r2SCAN+rVV10 run on BaSr₂CaSe₄ (P2/m, no. 10) finished: compression modulus = 46 GPa
r2SCAN+U run on CaLaFeTiO₆ (Pc, no. 7) finished: compression modulus = 183 GPa
r²SCAN run on ScRhIrGa (Pmmm, no. 47) finished: compression modulus = 193 GPa
r²SCAN run on Nb₅Ga₁₃ (Cmmm, no. 65) finished: compression modulus = 138 GPa
r2SCAN+U run on FeSn₂V₃(PO₄)₆ (P1, no. 1) finished: compression modulus = 48 GPa
r²SCAN run on SrCrNiP₂ (I-4m2, no. 119) finished: compression modulus = 79 GPa
r²SCAN run on Ba₆NiAg (P-31c, no. 163) finished: compression modulus = 12 GPa
r²SCAN run on LaNiPN (P4/nmm, no. 129) finished: compression modulus = 158 GPa
r²SCAN run on Ba₂MgZn₃ (Cmcm, no. 63) finished: compression modulus = 22 GPa
r2SCAN+rVV10 run on calcium phosphide (Ia-3, no. 206) finished: compression modulus = 44 GPa
r²SCAN run on Mg₂Ga (P-62c, no. 190) finished: compression modulus = 52 GPa
r²SCAN run on dicobalt nitride (Pnnm, no. 58) finished: compression modulus = 199 GPa
r²SCAN run on TbNi₄Si (Cmmm, no. 65) finished: compression modulus = 170 GPa
r²SCAN run on SrLaIn2 (P4/mmm) finished: compression modulus = 41 GPa
r²SCAN run on SmRh₃Si₂ (P6/mmm, no. 191) finished: compression modulus = 188 GPa
r²SCAN run on MoCrAs₂ (Pmc2₁, no. 26) finished: compression modulus = 110 GPa
r2SCAN+rVV10 run on C₁₂H₁₀CuN₂O₆ (Cc, no. 9) finished: compression modulus = 24 GPa
r²SCAN run on MnRh₆Pt (P4/mmm, no. 123) finished: compression modulus = 248 GPa
r²SCAN run on molybdenum antimonide (Im-3m, no. 229) finished: compression modulus = 116 GPa; vs measured: bulk modulus 117 GPa (300 K, resonant ultrasound spectroscopy)
r2SCAN+U run on Mn₄(PO₄)₃ (Cc, no. 9) finished: compression modulus = 105 GPa
r²SCAN run on ZrTaAl4 (F-43m) finished: compression modulus = 140 GPa
r²SCAN run on TlV₃O₆(SeO₃)₂ (P6₃, no. 173) finished: compression modulus = 34 GPa
r²SCAN run on Mg₂PdBi (P4/mmm, no. 123) finished: compression modulus = 61 GPa
r²SCAN run on Mn₂Fe₃Al₃ (Immm, no. 71) finished: compression modulus = 118 GPa
r²SCAN run on W₂Co₃Pt₄ (C2/m, no. 12) finished: compression modulus = 265 GPa
r2SCAN+U run on FeTi₃V₂(PO₄)₆ (R3, no. 146) finished: compression modulus = 134 GPa
r²SCAN run on MgVB₄ (P6/mmm, no. 191) finished: compression modulus = 194 GPa
r²SCAN run on SrGe(BO₃)₂ (R-3, no. 148) finished: compression modulus = 132 GPa
r²SCAN run on Sc₃Pt₂Si₄ (C2/m, no. 12) finished: compression modulus = 135 GPa
r2SCAN+rVV10 run on Ca4SbNSe (Cmcm) finished: compression modulus = 55 GPa
r2SCAN+rVV10 run on SrSb (P6₃/mmc, no. 194) finished: compression modulus = 38 GPa
r²SCAN run on IrAuZn₂ (P4/mmm, no. 123) finished: compression modulus = 187 GPa